First-principles data

- LiZn3 [P6_3/mmc, #194]: DFT-PBE atomic volume 14.5 Å3/atom
- rock-salt SrTe [Fm-3m, #225]: DFT (r2SCAN) atomic volume 37.8 Å3/atom
- TiTaC [P3m1]: DFT-PBE atomic volume 13.5 Å3/atom
- LiZnF3 [Pm-3m]: DFT (r2SCAN) atomic volume 12.5 Å3/atom
- K4BeP2 [R-3m]: PET-OMAD-S (machine-learned potential) atomic volume 31.3 Å3/atom [observed: volume 32.36 Å³/atom (diffraction)]
- SrPd2As2 [Fmmm]: DFT-PBEsol atomic volume 19.4 Å3/atom
- rock-salt YAs [Fm-3m]: DFT-PBE atomic volume 24.8 Å3/atom [observed: volume 24.21 Å³/atom (diffraction)]
- cubic BAs [F-43m], at 10 GPa: DFT-PBEsol atomic volume 12.8 Å3/atom [observed: BAs (F-43m) at ambient pressure: volume 13.63 Å³/atom (diffraction)]
- TiTaCo6 [P-6m2, #187]: DFT-PBE atomic volume 11.7 Å3/atom
- Pd2AuInSn [P3m1, #156]: DFT (r2SCAN) atomic volume 19.3 Å3/atom
- rock-salt CsH [Fm-3m, #225]: r2SCAN+D3(BJ) atomic volume 31.8 Å3/atom [observed: volume 32.40 Å³/atom (diffraction)]
- CSi2 [I-4m2, #119]: DFT-PBEsol atomic volume 12.9 Å3/atom
- Zr2CN [P-6m2, #187]: DFT-PBEsol atomic volume 12.3 Å3/atom
- AlAs, -1% isotropic strain within the (111) plane: DFT-PBEsol atomic volume 22.6 Å3/atom [observed: unstrained AlAs (F-43m): volume 22.67 Å³/atom (diffraction)]
- CsCl-type MgPd [Pm-3m, #221]: optB88-vdW atomic volume 15.9 Å3/atom [observed: volume 15.19 Å³/atom (diffraction)]
- Nb, at 12 gigapascals: DFT-PBE atomic volume 17.3 Å3/atom [observed: Nb (Im-3m) at ambient pressure: volume 18.56 Å³/atom (diffraction)]
- pyrite FeS2, at 10 gigapascals: DFT-PBE atomic volume 12.5 Å3/atom [observed: FeS2 (Pa-3) at ambient pressure: volume 13.24 Å³/atom (diffraction)]
- Al2BAs3 [I-4m2, #119], -0.5% isotropic strain within the (110) plane: DFT-PBEsol atomic volume 19.6 Å3/atom
- TiNbMoC2 [R3m, #160]: DFT (r2SCAN) atomic volume 12.2 Å3/atom
- CuAu-ordered GaAlAs2, -0.8% [001] uniaxial strain: DFT (r2SCAN) atomic volume 22.7 Å3/atom
- alpha-Ca, +1% isotropic strain within the (111) plane: MEAM (force field) atomic volume 44.0 Å3/atom [observed: unstrained Ca (Fm-3m): volume 43.63 Å³/atom (299 K, diffraction)]
- zinc-blende CuI: DFT-PBE atomic volume 28.5 Å3/atom [observed: volume 27.74 Å³/atom (diffraction)]
- ZnSe, -1.6% [001] uniaxial strain: PET-OMAD-S+D3(BJ) (machine-learned potential) atomic volume 21.6 Å3/atom [observed: unstrained ZnSe (F-43m): volume 22.55 Å³/atom (diffraction)]
- AuSn2 [Fm-3m, #225]: MACE-MPA-0 (machine-learned potential) atomic volume 26.2 Å3/atom [observed: AuSn2 (Pbca): volume 23.88 Å³/atom (diffraction)]